Calculated properties

compound; symmetry; system; functional; result; expt.
Be2Cd3S4Te; R3m, no. 160; -; DFT (PBEsol); energy of formation -0.57 eV/atom; -
rock-salt ScN; -; (001) plane strained biaxially by +0.5%; DFT-LDA; density of states within about 0.2 eV of the Fermi level 0.029 states/eV per atom; -
gupeiite (Fe3Si); -; -; LDA (VWN); "density of states within about 0.2 eV of the Fermi level 0.969 states/eV per atom; mean Fermi velocity 2.064 10⁵ m/s; spin polarisation near the Fermi level 8.50 %; largest spin moment on one atom 2.484 μB"; ordered moment = 2.2 μB (for Fe, the larger of two, with eight Fe neighbours)
Ca2PtNi3P4; P-4m2; -; PBEsol+DMFT; "largest lasting moment of a d shell in the paramagnet 0.143 μB; largest instantaneous moment of a d shell 1.000 μB; mass enhancement of the quasiparticles 1.203"; -